Computed values

- Mg2Cd3S3Te2 (R3m): GGA-PBEsol calculated smallest direct gap 0.149 eV
- Cr<sub>3</sub>AgO<sub>8</sub> (P-1, #2), neutral vacant Cr site (4-fold site), 36-atom supercell: r²SCAN+rVV10 total spin moment m<sub>s</sub> of the cell 5 μB, maximum local spin moment 1.541 μB
- Na<sub>2</sub>GeSe<sub>3</sub> (P2<sub>1</sub>/c, #14), Se-site P (site 2 of 3), sublattice concentration 1/12: r²SCAN calculated E<sub>LUMO</sub> − E<sub>HOMO</sub> 0.847 eV
- CsPbCl2Br (P4/mbm), (100) surface, 7.7 Å film: N12-SX calculated energy band gap 3.75 eV; vs experiment: bulk CsPbCl2Br (alloy, Pnma): band gap 2.88 eV
- NdY<sub>3</sub>S<sub>6</sub> (P2<sub>1</sub>/m, #11), (100) slab, 10.3 Å thick film: MACE-MPA-0+D3(BJ) (machine-learned potential) γ<sub>surf</sub> 1.14 J m⁻²
- KBO<sub>2</sub> (R-3c, #167), B-site Ge, sublattice concentration 1/12: r²SCAN total spin moment m<sub>s</sub> of the cell 1 μB, maximum local spin moment 0.183 μB
- BaSr<sub>2</sub>Sc<sub>2</sub>O<sub>6</sub> (I4/mmm, #139), neutral Sc-on-Sr antisite defect, 33-atom supercell: r²SCAN+D3(BJ)-ATM (remark: doubtful: the moment doesn't fit the electron count, so bands are partly filled on this k-mesh) calculated widest DOS gap near the Fermi level E<sub>F</sub> 1.976 eV, calculated E<sub>LUMO</sub> − E<sub>HOMO</sub> 0.000 eV
- Zr<sub>3</sub>MoAl<sub>2</sub>N<sub>2</sub> (P3m1, #156), (11-20) slab, 6.4 Å thick film: r²SCAN+D3(BJ)-ATM electron work function 3.13 eV